1. Ge3Hf3N8 in Pm: PET-OMat-S (machine-learned potential) formation energy -0.74 eV/atom
2. ZnGeN2 in P3m1: PBEsol volume 11.5 Å³/atom [experiment: ZnGeN2 (Pna21): volume = 11.40 Å³/atom (diffraction)]
3. LiCo6In3Sb3 in P-6m2: PBEsol+SOC density of states within about 0.4 eV of the Fermi level 0.841 states/eV per atom
4. Mn3Al in I4/mmm: optB86b-vdW magnetic moment 0.35 μB/atom
5. YAlN2 in P3m1: LDA calculated smallest direct gap 2.430 eV
6. Ga5P2As2Sb in R3m, +1.5% biaxial strain in the (0001) plane: PBE energy relative to the unstrained cell 4.253 meV/atom, mean in-plane stress, positive in tension 1.989 GPa
7. AsGaS2Te in Imm2, on the lattice of SbGaS2Te: PBEsol (remark: doubtful: the gap is so narrow that the bands may be crossed or inverted) calculated smallest direct gap 0.132 eV
8. Ta4BC in P4/mcc: PET-OMAD-S (machine-learned potential) transverse speed of sound in a polycrystal 3.001 km/s, elastic Debye temperature 422.3 K